{"formula": "GeSi8C3", "sg": "Cm", "xc": "rev-vdW-DF2", "energy of formation [eV per atom]": 0.37}
{"formula": "NiVAs2", "sg": "Pmn2_1", "case": "uniaxial strain ∥ [100]: +1.6%", "xc": "CHGNet 0.3.0 (machine-learned potential)", "remark": "doubtful: it relaxed to a cell whose proportions differ from the given one's by over 8%", "energy relative to the unstrained cell [meV/atom]": 0.004, "uniaxial stress, positive in tension [GPa]": 0.227}
{"formula": "SbInSe2Te", "sg": "R3m", "xc": "PBE+D3(BJ)", "lowest optical phonon at the zone centre (negative if imaginary) [cm⁻¹]": 44.53}
{"formula": "Hg2GaAlO4", "sg": "P-3m1", "xc": "WC", "theoretical band gap [eV]": 0.00}
{"formula": "Rb2MgNiF6", "sg": "R-3m", "xc": "PBE+U", "volume [Å³ per atom]": 15.0}
{"formula": "Ag3In3Sn2", "sg": "Pmm2", "case": "at 4 GPa", "xc": "PBE", "volume [Å³ per atom]": 22.4}
{"formula": "Mg2AuAg", "sg": "Fm-3m", "xc": "r2SCAN", "theoretical band gap [eV]": 0.00}
{"formula": "ScVPSb", "sg": "P6_3mc", "case": "at 5 GPa", "xc": "PW91", "volume [Å³ per atom]": 17.9}
{"formula": "BaSi2", "sg": "P6/mmm", "case": "uniaxial strain ∥ [1-100]: -0.5%", "xc": "MACE-MPA-0 (machine-learned potential)", "energy relative to the unstrained cell [meV/atom]": 0.076, "uniaxial stress, positive in tension [GPa]": -0.190}
{"formula": "BiSb", "sg": "R3m", "xc": "PET-OMat-S (machine-learned potential)", "lowest optical phonon at the zone centre (negative if imaginary) [cm⁻¹]": 98.84}
{"formula": "ScMn5Sn2C2", "sg": "I4/mmm", "xc": "PBE", "density of states within about 0.2 eV of the Fermi level [states/eV per atom]": 0.969, "spin polarisation near the Fermi level [%]": -22.11, "largest spin moment on one atom [μB]": 3.009}
{"formula": "MgSnO2", "sg": "P3m1", "xc": "PBE", "density [g/cm³]": 4.534, "mean distance to the nearest neighbour [Å]": 2.076, "lattice constant a [Å]": 3.369, "lattice constant c [Å]": 6.522, "mean distance from the Sn site to its 4 nearest neighbours [Å]": 2.416}
{"formula": "ordered GaP0.4As0.6", "sg": "R3m", "case": "ε_biax = -3% in the (0001) plane", "xc": "PBEsol", "lattice constant a [Å]": 3.821, "lattice constant c [Å]": 48.94, "density [g/cm³]": 5.116, "mean distance to the nearest neighbour [Å]": 2.364, "shortest distance from As to its first shell of neighbours [Å]": 2.384, "longest distance from As to its first shell of neighbours [Å]": 2.443}
{"formula": "PbBi2ZrO6", "sg": "Pmm2", "xc": "TPSS", "remark": "doubtful: it includes the strain energy of another functional's geometry", "energy of formation [eV per atom]": -1.69}
{"formula": "AlSc2InN4", "sg": "I4/mmm", "xc": "MACE-MPA-0 (machine-learned potential)", "volume [Å³ per atom]": 11.2}
{"formula": "In2GeSiO7", "sg": "Cm", "xc": "PBE", "remark": "doubtful", "hole mass (harmonic mean over directions) [m_e]": 1.740}
{"formula": "PtTe", "sg": "R-3m", "case": "+2% biaxial strain in the (0001) plane, other dimensions held", "xc": "PBE+D3(BJ)", "density of states within about 0.2 eV of the Fermi level [states/eV per atom]": 0.491, "mean Fermi velocity [10⁵ m/s]": 7.733, "mean in-plane stress, positive in tension [GPa]": 4.136}
{"formula": "Rh", "sg": "Fm-3m", "xc": "PBE", "density of states within about 0.2 eV of the Fermi level [states/eV per atom]": 1.363, "mean Fermi velocity [10⁵ m/s]": 5.887, "shear modulus (Hill average) [GPa]": 153.9, "Young's modulus (Hill average) [GPa]": 385.3, "elastic constant C11 [GPa]": 412.9, "elastic constant C12 [GPa]": 181.2, "measured": "shear modulus = 150 GPa (298 K), Young's modulus = 386 GPa (fcc), C11 = 413 GPa (single crystal), C12 = 193.5 GPa (single crystal, 300 K)"}
{"formula": "W5Mo2C7", "sg": "Cm", "case": "uniaxial strain ∥ [001]: +2.4%", "xc": "PBE", "volume [Å³ per atom]": 10.6}
{"formula": "ZrMoSiGe", "sg": "P4/mmm", "xc": "PBEsol", "energy of formation [eV per atom]": -0.38}
{"formula": "PbCdS2", "sg": "P4/mmm", "xc": "CHGNet 0.3.0 (machine-learned potential)", "volume [Å³ per atom]": 24.5}
{"formula": "Cs2AgScCl6", "sg": "P4/mmm", "xc": "HSE06", "remark": "doubtful: the gap is so narrow that the bands may be crossed or inverted", "theoretical band gap [eV]": 0.13}
{"formula": "ReMo3Se8", "sg": "Imm2", "xc": "PBE+D3(BJ)", "density of states within about 0.4 eV of the Fermi level [states/eV per atom]": 0.229}
{"formula": "InGaZnO4", "sg": "R3m", "case": "-3% uniaxial strain along [0001]", "xc": "PET-OMAD-S (machine-learned potential)", "volume [Å³ per atom]": 11.6}
{"formula": "Ti3HfO8", "sg": "Pm", "xc": "r2SCAN", "volume [Å³ per atom]": 17.5}
{"formula": "SnPtS2Se2", "sg": "Pm", "xc": "PBE+D3(BJ)", "lattice constant a [Å]": 5.348, "lattice constant b [Å]": 3.721, "lattice constant c [Å]": 6.405, "density [g/cm³]": 6.981, "mean distance to the nearest neighbour [Å]": 2.482, "β of the conventional cell [°]": 90.91}
{"formula": "LaTaO4", "sg": "P-4m2", "xc": "AM05", "mean electron mass [electron masses]": 0.82}
{"formula": "AgIn4AuSn4", "sg": "C2", "case": "ε_biax = +1.6% in the (010) plane", "xc": "PBEsol", "volume [Å³ per atom]": 24.7}
{"formula": "Ba2ScNbO6", "sg": "P4/mmm", "case": "+3% strain along the [110] axis, no transverse cell relaxation", "xc": "HSE06", "theoretical band gap [eV]": 1.66}
{"formula": "Co2GeO4", "sg": "Fd-3m", "xc": "PBEsol", "energy of formation [eV per atom]": -1.17}
{"formula": "ordered MoS0.75Te1.25", "sg": "Pm", "case": "ε_biax = +1.5% in the (001) plane", "xc": "PBE+D3(BJ)", "longest distance from Mo to its first shell of neighbours [Å]": 2.735, "strain normal to the (001) plane [%]": -0.698}
{"formula": "Mo", "xc": "r2SCAN", "density of states within about 0.2 eV of the Fermi level [states/eV per atom]": 0.560, "mean Fermi velocity [10⁵ m/s]": 8.602}